DFT results

formula	symmetry	system	theory	remark	cell volume per atom [Å3/atom]	lab value
Nb5P6	P63/mcm	+0.75% biaxial strain in the (0001) plane	PET-MAD-S 1.6 (machine-learned potential)	-	17	-
orthorhombic Ni5PtFe2	Pmm2, No. 25	-	EAM (force field)	-	11	-
orthorhombic Mg2Cd2S3Se	Pmm2, No. 25	-	LDA	-	24	-
MgIn2As2	R-3m	-	PBE	-	26	-
Ni2GeSi	Pmc21	+2.4% biaxial strain in the (001) plane	rev-vdW-DF2	-	13	-
tetragonal SnPbAg2Te4	I-4, No. 82	-	PET-OMAD-S (machine-learned potential)	-	36	-
orthorhombic SnIn3	Cmmm, No. 65	+0.75% (010) biaxial strain	PET-OMAD-S (machine-learned potential)	doubtful: it relaxed to a cell whose proportions differ from the given one's by over 8%	26	-
monoclinic ordered Sn0.5Si0.5O2	Cc, No. 9	-	MACE-MPA-0 (machine-learned potential)	doubtful: it relaxed to a cell whose proportions differ from the given one's by over 8%	19	-
tetragonal HfSiSe	P4/nmm, No. 129	+1% (001) biaxial strain	r2SCAN	-	18	unstrained HfSiSe (P4/nmm): volume = 18.27 Å³/atom (diffraction)
orthorhombic AuPdTi2	Pmm2, No. 25	ε_[001] = +0.75%, uniaxial	PBE	-	16	-
W2IrPt	Pmm2	-2.25% biaxial strain in the (100) plane	PET-MAD-S 1.6 (machine-learned potential)	-	15	-
trigonal ordered In0.25Al0.75N	P3m1, No. 156	-1.5% (0001) biaxial strain	MACE-MPA-0 (machine-learned potential)	-	12	-
trigonal YGaAs2	P3m1, No. 156	-	PBE	-	29	-
21R-SiC	-	ε_[0001] = -0.75%, uniaxial	SevenNet-0 (machine-learned potential)	-	10	unstrained SiC (P3m1): volume = 10.35 Å³/atom (diffraction)
orthorhombic SiO2	Ima2, No. 46	+1.5% (001) biaxial strain	PBEsol	-	19	unstrained SiO2 (P3221): volume = 12.56 Å³/atom (diffraction)
tetragonal TeBr2	P42/mnm, No. 136	-	rev-vdW-DF2	-	41	-
cubic HfO2	Fm-3m	at 8 GPa	MS2	-	10	HfO2 (Fm-3m) at ambient pressure: volume = 11.15 Å³/atom (diffraction)
trigonal ordered Mg0.375Zn0.625O	P3m1, No. 156	+2% (11-20) biaxial strain	MACE-MPA-0+D3(BJ) (machine-learned potential)	-	12	-
rhombohedral Ga2InP3	R3, No. 146	-	GFN1-xTB (tight binding)	-	23	-
monoclinic Sn2NiCu3Ag2	Pm, No. 6	-1.2% (001) biaxial strain	PET-OMat-S (machine-learned potential)	-	16	-
monoclinic Al3Ag3Ni	Cm, No. 8	-	PET-OMat-S (machine-learned potential)	-	16	-
orthorhombic ordered Pd2Ge0.25Si0.75	Imm2, No. 44	pressurized to 4 GPa	PBEsol	-	14	-
rhombohedral CrAgS2	R3m, No. 160	AFM, alternating (10-10) planes	PBEsol	-	17	CrAgS2 (R3m): volume = 17.93 Å³/atom (4 K, diffraction)
Al6Sb5As	Pm	-3% uniaxial strain along [100]	PET-MAD-S 1.6 (machine-learned potential)	-	28	-